With PET-OMAD-S (machine-learned potential), we obtain for Y4Ge2N (space group I4/mmm) a formation energy per atom of -1.12 eV atom⁻¹.
With DFT-PBEsol, we obtain for lead zinc sulfide (PbZnS2) (space group Pmn21) (at 1 GPa) a computed E_g (direct) of 0.870 eV.
Calculations on cesium rubidium potassium hydride (Cs2RbKH4) (space group Cmmm) with OFR2 (remark: doubtful) yield a harmonic mean of the directional hole effective masses of 0.748 m₀.
With SCAN+rVV10, we obtain for K2PtP2 (space group Cmcm) a V/N of 25.6 Å³/atom.
With DFT-HSE06, we obtain for Ta2WGe6 (space group C222) a formation energy per atom of -0.14 eV atom⁻¹.
Calculations on intermetallic RhCu2Al2 (space group P3m1) with DFT-r2SCAN yield a V/N of 14.3 Å³/atom.
Calculations on CsRbV2N4 (space group F-43m) with DFT-r2SCAN (remark: doubtful: the cell and its end members may not have kept one structure) yield a mixing enthalpy with respect to Fd-3m RbVN2 and Fd-3m CsVN2 of -2.328 meV per atom.
Calculations on white tin (Sn) (-3.6% uniaxial strain along [100], other dimensions held) with DFT-PBEsol yield a lowest optical phonon frequency at Γ (imaginary shown as negative) of 44.61 cm^-1, an electron-phonon coupling constant λ of 0.732 and an electron mean free path λ (300 K) of 10.28 nm. Experimentally, unstrained Sn (I41/amd) has an electron–phonon coupling constant of 0.69 (by McMillan's formula, from measured Tc with mu*=0.1 and mean phonon frequency 110 K).
With DFT-r2SCAN, we obtain for BaSiSe3 (space group C2/m) a formation energy per atom of -1.33 eV atom⁻¹.
Calculations on barium cadmium silver silicide (BaCd2AgSi) (space group I4mm) with DFT-PBEsol (remark: without LO-TO splitting) yield a highest Γ-point phonon frequency of 271 cm^-1.
Calculations on AgBSe2 (space group Cc) (at 4 GPa) with DFT-PBEsol yield a unit cell dimension a of 4.186 Å, a length of lattice vector b of 13.30 Å, a c of 5.668 Å, a crystal density of 6.199 g/cm^3 and a mean NN distance of 2.087 Å.
Calculations on intermetallic BaAuZn2Ga (space group Imm2) (at 2 GPa) with r²SCAN+SOC yield a V/N of 21.6 Å³/atom.
Calculations on Ga2Al2N3P (space group P3m1) with DFT-PBEsol yield a formation energy per atom of -0.75 eV atom⁻¹.
With DFT-PBEsol, we obtain for TlAt (space group Fm-3m) a V/N of 42.6 Å³/atom.
Calculations on VPt3 (space group Pm-3m) (+1.5% uniaxial strain along [001]) with GAM (remark: doubtful) yield a net spin moment of 0.31 μB/atom. As measured, unstrained VPt3 (Pm-3m) has a saturation moment per atom of 0.025 μB (4.2 K, high-field magnetization to 150 kOe).
With PBEsol+DMFT, we obtain for ZrNb3C4 (space group Cmmm) a largest screened d-shell local moment in the paramagnetic phase of 0.056 Bohr magnetons, a largest instantaneous d-shell moment m_inst of 1.653 Bohr magnetons and a quasiparticle mass enhancement 1/Z of 1.049.
Calculations on magnesium lanthanum indium nitride (MgLa2InN) (space group P4/mmm) with DFT-HSE06 yield a C33 of 90.22 GPa, a C44 of 65.92 GPa, a Voigt-Reuss-Hill Poisson ratio ν_VRH of 0.233, a longitudinal sound velocity v_l (polycrystalline) of 4.741 km s⁻¹, a polycrystalline shear wave velocity of 2.799 km s⁻¹ and a Debye temperature from elastic constants of 320.4 K.
Calculations on Cd2HgZnSe3S (space group Pmm2) (+1.2% biaxial strain in the (001) plane) with DFT-HSE06 yield a maximum first-shell bond length around mercury of 2.670 Å and a lattice strain perpendicular to the (001) planes of -1.611 %.
Calculations on BaSb2O6 (space group P4/mmm) (+2% biaxial strain in the (001) plane, other dimensions held) with DFT-PBEsol yield an electronic density of states near the Fermi level (within about 0.2 eV) of 0.277 states/eV per atom, an E_strain of 11.78 meV per atom and an average in-plane stress (tensile positive) of 6.257 GPa.
With r²SCAN+D3(BJ)-ATM, we obtain for SrLaKSSe2 (space group Cmcm) a V/N of 60.7 Å³/atom.
With DFT-r2SCAN, we obtain for intermetallic HfTaPt4 (space group Cmmm) an electronic density of states near the Fermi level (within about 0.4 eV) of 0.346 states/eV per atom and a highest zone-center phonon frequency of the computed cell of 175.2 cm^-1.
With DFT-r2SCAN, we obtain for yttrium cobalt hydride (YCoH6) (space group R-3m) a formation energy per atom of -0.41 eV atom⁻¹.
Calculations on SrZn2O3 (space group Immm) with PBEsol+D3 yield a harmonic mean of the directional hole effective masses of 0.999 m₀.
With DFT-HSE06, we obtain for Ga5P3Sb2 (space group R3m) (remark: doubtful: the gap is so narrow that the bands may be inverted) a harmonic mean of the directional hole effective masses of 0.172 m₀.
Calculations on tantalum vanadium boride (TaVB4) (space group P6/mmm) with DFT-r2SCAN yield a V/N of 8.4 Å³/atom.
With DFT-HSE06, we obtain for intermetallic AlPdGa (space group P-6m2) a V/N of 15.5 Å³/atom.
Calculations on beta-Y2Si2O7 (+1.5% biaxial strain in the (100) plane) with DFT-r2SCAN yield an E_strain of 3.677 meV per atom and an average in-plane stress (tensile positive) of 3.011 GPa.
Calculations on wurtzite InP (-1.6% biaxial strain in the (11-20) plane) with GLLB-SC yield a computed E_g (direct) of 1.552 eV. Experiment gives InP (P63mc) a band gap of 1.42 eV (nanostructure, 300 K, photoluminescence).
Calculations on Ge6SiC (space group R3m) (-0.5% uniaxial strain along [0001]) with r²SCAN+rVV10 yield an electronic density of states near the Fermi level (within about 0.2 eV) of 0.059 states/eV per atom, an E_strain of 0.289 meV per atom and a uniaxial stress (tension positive) of -0.960 GPa.
With DFT (LDA), we obtain for YPO2F2 (space group P-4m2) a computed bandgap of 0.00 eV.
Calculations on MoW3 (space group P4/mmm) with HISS yield a V/N of 15.6 Å³/atom.
Calculations on Ni6Ge2Si (space group P-62m) with DFT-PBEsol yield an electronic density of states near the Fermi level (within about 0.2 eV) of 0.320 states/eV per atom.